We ran r2SCAN meta-GGA on AlNbO$_{4}$ [Pnc2] and found that its theoretical direct gap E$_{g}$,dir is 3.774 eV.
We ran DFT (PBE) on MgCd2ZnTe4 [Cm] and found that its polycrystalline shear wave velocity is 1.708 km s⁻¹ and its Debye temperature from elastic constants is 175.8 K.
When CuInW$_{2}$O$_{8}$ [C2/c] is calculated with DFT (PBEsol), the average volume per atom is 11.5 Å³/atom. Measurements on it find a volume of 11.68 Å³/atom (diffraction).
We ran PET-OMAD-S (machine-learned potential) on WMo2Si6 [C222] (remark: without LO-TO splitting) and found that its highest phonon wavenumber at q = 0 (without LO–TO splitting) is 409 1/cm.
We ran MACE-MPA-0 (machine-learned potential) on Sn incorporated on the Ti sublattice (next to 4 C and 2 N) in Ti$_{2}$CN [P4/mmm] (1 in 16) and found that its energy of substitution is 5.91 eV.
When a sheet of TiOBr [Pmmn] (2 layers) is calculated with vdW-DF-C09, the D(E) averaged from about 0.2 eV below to about 0.2 eV above E$_{F}$ is 0.511 states/eV per atom.
We ran DFT (PBE) on an ordered Al$_{0.5}$Ga$_{0.5}$P(11$\bar{2}$0) slab [P3m1] (3.9 Å film) and found that its ionisation energy is 5.87 eV.
We ran HSE06@PBE on the (010) surface of Ge2N2O [Cmc21] (8.8 Å film) and found that its electron affinity (EA) is 4.57 eV.
We ran r2SCAN meta-GGA on YAuGe [Cmc2$_{1}$] (remark: doubtful) and found that its D(E) averaged from about 0.4 eV below to about 0.4 eV above E$_{F}$ is 0.158 states/eV per atom.
We ran DFT (PBE) on BaAl2Si2 [Pnma] and found that its average volume per atom is 23.6 Å³/atom. Measurements on it find a volume of 23.17 Å³/atom (90 K, diffraction).
We ran PET-OMat-S (machine-learned potential) on a VTaNbC$_{3}$(010) slab [Imm2] (6.6 Å film) and found that its γ$_{surf}$ is 1.15 J m⁻².
When a neutral vacancy on the N sublattice (site 3 of 3) in Ga$_{2}$AlN$_{3}$ [Cmc2$_{1}$] (24-atom cell, from the pure elements) is calculated with DFT (PBEsol), the energy of formation is 4.15 eV.
When a TiNiGe$_{2}$(100) slab [Pmn2$_{1}$] (5.8 Å film) is calculated with PET-OMat-S (machine-learned potential), the γ$_{surf}$ is 1.09 J m⁻².
When tetragonal Pt$_{2}$Si is calculated with DFT-LDA, the D(E) averaged from about 0.2 eV below to about 0.2 eV above E$_{F}$ is 0.249 states/eV per atom and the Fermi-surface average of v$_{F}$ is 10.60 10⁵ m/s.
When Pb2Cd3HgSe2Te4 [Cm] is calculated with LAK, the harmonic average of the effective mass of holes over crystal directions is 0.565 m_e.
We ran DFT (PBE) on a TiSi2-type TiGe$_{2}$(001) slab (8.8 Å film) and found that its average nearest-neighbour interatomic distance is 2.619 Å, its distance between the top and bottom atomic planes of the slab is 6.793 Å and its closest atom–atom distance is 2.582 Å.
When Hf incorporated on the Ta sublattice in TaN [P$\bar{6}$m2] (under -2.4% of biaxial strain in the (0001) plane, 25% Hf) is calculated with DFT (PBE), the D(E) averaged from about 0.4 eV below to about 0.4 eV above E$_{F}$ is 0.325 states/eV per atom.
When a neutral C vacancy in TaNbCN [R3m] (28-atom cell) is calculated with DFT (PBE), the mean radial displacement of the defect's first coordination shell (positive outward) is -0.031 Å and the maximum host-atom displacement Δr$_{max}$ is 0.062 Å.
We ran r2SCAN meta-GGA on a neutral Re vacancy in ReNCl4 [I4] (24-atom cell) and found that its total magnetic moment per cell is 1 μ_B and its maximum atom-resolved spin moment is 0.463 μ_B.
When a neutral vacancy on the O sublattice (site 3 of 4) in ordered Cd$_{0.25}$Mg$_{0.75}$O [Pm] (32-atom cell, from the pure elements) is calculated with DFT (PBEsol), the energy of formation is 4.54 eV.
We ran DFT (PBE) on N incorporated on the P sublattice in Zr$_{2}$Ge$_{2}$PCl [P4mm] (1 in 4) (remark: doubtful) and found that its D(E) averaged from about 0.4 eV below to about 0.4 eV above E$_{F}$ is 0.240 states/eV per atom.
We ran DFT (PBE) on MnZnPd2 [Pmmm] and found that its magnetic moment is 1.10 μ_B/atom.
When Nb incorporated on the Zr sublattice in ordered Hf$_{0.5}$Zr$_{0.5}$ [P$\bar{6}$m2] (under -3% of biaxial strain in the (0001) plane, 1 in 18) is calculated with PET-OMat-S (machine-learned potential), the energy of substitution is 0.31 eV.
We ran SevenNet-0 (machine-learned potential) on Sb incorporated on the Ta sublattice in TaWS$_{3}$Te [P3m1] (1 in 4) (remark: doubtful: it includes the strain energy of another functional's geometry) and found that its energy of substitution is 3.66 eV.